PET-OMat-S (machine-learned potential) run on TaNb2O6 [P4_2/mnm, #136], (001) face, 13.1 Å thick film finished: surface energy = 1.1 J/m2
MS-PBEl run on IrNiCu2Al4 [Cmm2, #35], neutral copper-on-aluminum antisite (site 2 of 3), cell size N_atoms = 32 finished: density of states within about 0.4 eV of the Fermi level = 0.231 states/eV per atom
SevenNet-l3i5 (machine-learned potential) run on Fe11Si5 [Pm-3m, #221], iridium substitutional on silicon (site 3 of 3), substitution level 1/10 finished: substitution energy = 2.3 eV
r2SCAN+rVV10 run on YGaI4 [C2/m, #12], neutral vacant iodine site (next to 2 Ga and 1 Y), supercell size: 36 atoms, reference: pure elements (remark: doubtful) finished: defect formation energy = 3.2 eV
r2SCAN+SOC run on V2MoRu [P4/mmm, #123], neutral vanadium-on-ruthenium antisite, supercell size: 32 atoms, reference: pure elements finished: defect formation energy = 0.4 eV
r2SCAN run on AuCuSn3 [P-1, #2], (110) face, 7.6 Å thick film (remark: doubtful: it includes the strain energy of another functional's geometry) finished: surface energy = 0.5 J/m2
SevenNet-l3i5 (machine-learned potential) run on RuCo6 [R-3, #148] (remark: without LO-TO splitting) finished: top optical phonon = 277 cm-1
r2SCAN run on MnFe3Ni8 [F222], Pt substituting for Fe (next to 12 Ni), 1 in 9 finished: density of states within about 0.4 eV of the Fermi level = 0.727 states/eV per atom, spin polarisation near the Fermi level = -59.19 %, net spin moment of the cell = 51.84 μB, largest spin moment on one atom = 3.596 μB
SCAN+rVV10 run on CaIrGaSn [Cmc21], (010) surface, 10.5 Å film finished: work function = 3.0 eV
PBEsol+SOC run on Mn3Sn [P6_3/mmc, #194] finished: density of states within about 0.2 eV of the Fermi level = 1.071 states/eV per atom, largest spin moment on one atom = 1.638 μB, largest orbital moment on one atom, in size = 0.020 μB; vs observed: ordered moment 3 μB (for Mn, by neutron diffraction)
SG4 run on In3Ga4Ge2 [P-62m, #189], (10-10) face, 6.3 Å thick film (remark: doubtful: it includes the strain energy of another functional's geometry) finished: surface energy = 0.6 J/m2
r2SCAN run on Sr2Pt4NiSi3 [P-4m2], neutral Si vacancy (5-fold site), 30-atom cell finished: density of states within about 0.4 eV of the Fermi level = 0.615 states/eV per atom